crystal & space group & case & functional & remark & result & measured \\
\hline
chalcopyrite zinc tin diarsenide & I4̄2d & - & r²SCAN & - & cell volume per atom 25.2 Å³ per atom & volume = 25.04 Å³/atom (diffraction) \\
cadmium iron oxide (CdFeO₂) & P4/mmm & - & GGA-PBEsol & - & density of states within about 0.2 eV of the Fermi energy 0.508 states/eV per atom; average Fermi velocity 3.565 10⁵ m/s; spin polarisation of the electronic states near the Fermi level -63.53 %; maximum site-projected spin moment 2.890 μB & - \\
indium(II) sulfide (InS) & P6₃mc & - & r²SCAN & - & cell volume per atom 27.6 Å³ per atom & InS (Pnnm): volume = 23.29 Å³/atom (diffraction) \\
hcp gold & P6₃/mmc & started as hcp & RPBE & - & density of states within about 0.2 eV of the Fermi energy 0.293 states/eV per atom; average Fermi velocity 13.54 10⁵ m/s & - \\
ordered GaTe₀.₅Se₀.₅ & P6̄m2 & - & DFT-LDA & doubtful: the gap is so narrow that the bands may be crossed or inverted & theoretical band gap 0.02 eV & GaTe0.5Se0.5 (alloy, monoclinic, C2/m): band gap = 1.8 eV (nanostructure, photoluminescence) \\
strontium rhenium hydride (Sr₃ReH₇) & P6₃/mmc & -1.5% uniaxial strain along [0001] & AM05 & - & conduction-band effective mass 0.91 mₑ & - \\
SnSe & - & sheet & DFT-LDA & - & conduction-band effective mass 0.08 mₑ & - \\
Si₂Bi₂O & I4/mmm & at 3 GPa & PBE+D3(BJ) & - & density of states within about 0.2 eV of the Fermi energy 0.363 states/eV per atom & - \\
niobium monoarsenide (NbAs) & I4₁md & +3% uniaxial strain along [100] & PET-OMat-S+D3(BJ) (machine-learned potential) & without LO-TO splitting & highest-frequency Γ mode without LO–TO splitting 282 cm⁻¹ & NbAs (I41md): highest zone-centre phonon = 268 cm⁻¹ (at room temperature, by Raman spectroscopy, on a single crystal) \\
HfSn3O8 & P2/m & - & SCAN & doubtful: it includes the strain energy of another functional's geometry & formation energy per atom -2.37 eV per atom & - \\
barium lanthanum tantalum oxide (Ba₂LaTaO₆) & C2/m & +2% biaxial strain in the (001) plane & GGA-PBEsol & - & hole effective mass (harmonic mean over directions) 1.880 mₑ; E(ε) − E(0) 6.564 meV atom⁻¹; mean in-plane stress σ∥ (positive = tensile) 3.405 GPa & - \\
Fe2Co2Pd3Ni & P2/m & - & GGA-PBEsol & - & density of states within about 0.2 eV of the Fermi energy 0.916 states/eV per atom; spin polarisation of the electronic states near the Fermi level -68.93 %; maximum site-projected spin moment 2.908 μB & - \\
zinc copper indium oxide (ZnCuIn₄O₈) & F4̄3m & - & BLYP & - & magnetic moment per atom 0.07 Bohr magnetons per atom & - \\
TiSeTe & P-6m2 & - & optB88-vdW & - & formation energy per atom -0.86 eV per atom & - \\
YSc2N3 & I4/mmm & -2.25% biaxial strain in the (110) plane & AM05 & - & cell volume per atom 11.9 Å³ per atom & - \\
RhCu & P-6m2 & on the lattice of NiCu & r²SCAN & - & density of states within about 0.2 eV of the Fermi energy 1.158 states/eV per atom; average Fermi velocity 3.213 10⁵ m/s & - \\
B2 TaW & - & - & EAM (force field) & - & cell volume per atom 16.8 Å³ per atom & - \\
Bi₅SbTe₆ & P3m1 & - & PBE+D3(BJ) & - & cell volume per atom 33.2 Å³ per atom & - \\
Bi₂InSbSe₆ & - & 2D sheet & HSE06@PBE & - & theoretical band gap 1.19 eV & - \\
zinc aluminate spinel & - & -3% biaxial strain in the (001) plane & MACE-MPA-0 (machine-learned potential) & - & cell volume per atom 9.5 Å³ per atom & unstrained ZnAl2O4 (Fd-3m): volume = 9.44 Å³/atom (diffraction) \\
zirconium vanadium carbide (ZrVC₂) & R3̄m & -1.2% uniaxial strain along [11-20] & PET-OMAD-S (machine-learned potential) & - & E(ε) − E(0) 1.884 meV atom⁻¹; uniaxial stress σ (positive in tension) -4.806 GPa & - \\
Bi₃AsSe₆ & - & 2D sheet, +1.2% uniaxial strain along a shortest lattice vector & GGA-PBE & doubtful & IP 5.81 eV & - \\
ordered Al₀.₇₅In₀.₂₅As & P4̄3m & +0.5% uniaxial strain along [110] & GGA-PBE & - & cell volume per atom 24.9 Å³ per atom & - \\
ordered Sn₀.₇₅Si₀.₂₅O₂ & C2/m & - & GGA-PBEsol & - & theoretical smallest direct gap 1.271 eV & - \\
1T-platinum disulphide & - & - & HSEsol & - & theoretical smallest direct gap 1.558 eV & - \\
Co-Ni compound CoNi & R3̄m & - & r²SCAN & doubtful: it includes the strain energy of another functional's geometry & formation energy per atom 0.01 eV per atom & - \\
B1 rubidium chloride & - & - & HSE06@PBE & - & theoretical band gap 6.23 eV & band gap = 8.5 eV \\
Y-211 (BaY₂CuO₅) & Immm & - & SevenNet-0 (machine-learned potential) & - & cell volume per atom 14.1 Å³ per atom & BaY2CuO5 (Pnma): volume = 13.64 Å³/atom (293 K, diffraction) \\
tetragonal BaTiO3 & P4mm & at 5 GPa & GGA-PBE & - & cell volume per atom 12.9 Å³ per atom & BaTiO3 (P4mm) at ambient pressure: volume = 12.85 Å³/atom (diffraction) \\
ordered Hg₀.₅Zn₀.₅S₀.₅Se₀.₅ & P3m1 & - & HSE06@PBE & - & theoretical smallest direct gap 1.104 eV & - \\
tin zinc oxide (SnZnO₂) & P4mm & at 3 GPa & rVV10 & - & cell volume per atom 15.7 Å³ per atom & - \\
LiTl2InF6 & Fm-3m & +2% uniaxial strain along [001], other dimensions held & vdW-DF2 & - & E(ε) − E(0) 1.050 meV atom⁻¹; uniaxial stress σ (positive in tension) 0.997 GPa & - \\